DFT-HSE06 predicts that fergusonite cerium orthoniobate (remark: doubtful) has a theoretical band gap Eg of 1.77 eV. Experiment gives CeNbO4 (C2/c) a band gap of 3.25 eV (monoclinic fergusonite, powder, 300 K, diffuse reflectance).
HSE06@PBE gives SnZnSSe [#160] a theoretical band gap Eg of 1.01 eV.
DFT-PBEsol predicts that Pt5Ni3 [#123] (no spin) has a theoretical band gap Eg of 0.00 eV.
LDA (VWN) predicts that L12-ordered CoPt3 (+1% uniaxial strain along [001]) has a theoretical band gap Eg of 0.00 eV.
DFT-HSE06 predicts that CdO [Fm-3m] (-1.5% uniaxial strain along [001]) has a theoretical band gap Eg of 0.82 eV. In experiments on unstrained CdO (Fm-3m), the optical gap is 2.5 eV (direct).
DFT-HSE06 predicts that Mg8SeTe7 [R3m] has a theoretical band gap Eg of 2.88 eV.
AM05 predicts that Cu2SnSeS2 [#9] has a theoretical band gap Eg of 0.00 eV.
DFT-HSE06 gives Ti2Mo2C3N [#166] (on the lattice of Ti2Cr2C3N) a theoretical band gap Eg of 0.00 eV.
HISS predicts that ZrPb [#63] has a theoretical band gap Eg of 0.00 eV.
B3PW91 predicts that Bi2Si3O9 [#176] (+1.5% biaxial strain in the (10-10) plane, other dimensions held) has a theoretical band gap Eg of 5.45 eV.
DFT-r2SCAN predicts that Ba4SbTe2F [#139] has a theoretical band gap Eg of 0.75 eV.
DFT-r2SCAN predicts that Ce2CN2O2 [#164] (on the lattice of Sm2CN2O2) has a theoretical band gap Eg of 0.16 eV.
DFT-HSE06 predicts that CdGa4Bi4Se [R3m] (at 4 GPa) has a theoretical band gap Eg of 0.00 eV.
GAM predicts that C12H4F4Cl2O2 [#2] has a theoretical band gap Eg of 1.33 eV.
DFT-PBEsol predicts that CaAgSb [#62] (+1.5% biaxial strain in the (001) plane) has a theoretical band gap Eg of 0.00 eV.
HSE06+D3 predicts that Li2TeCl6 [#162] has a theoretical band gap Eg of 3.58 eV.
HSE03 predicts that Li2SrSe2 [#164] has a theoretical band gap Eg of 3.61 eV.
DFT-r2SCAN gives Si2H12B2N2 [P21/c] a theoretical band gap Eg of 4.51 eV.
DFT-HSE06 gives 2H-silver aluminum oxide a theoretical band gap Eg of 2.91 eV. Experimentally, AgAlO2 (β, cristobalite type) has a band gap of 2.95 eV.
DFT-HSE06 predicts that pyrite platinum dinitride (-0.5% biaxial strain in the (111) plane) has a theoretical band gap Eg of 2.69 eV.
DFT-HSE06 predicts that GdAgSe2 [#109] has a theoretical band gap Eg of 1.46 eV.
DFT-HSE06 predicts that Nb3S2 [#139] has a theoretical band gap Eg of 0.00 eV.
DFT-HSE06 gives La2CdZnP2O2 [P-4m2] (on the lattice of La2CdZnAs2O2) a theoretical band gap Eg of 1.85 eV.
r²SCANh predicts that ordered Mg0.5Cd0.5Se [#122] (on the lattice of MgHgSe2) has a theoretical band gap Eg of 2.65 eV.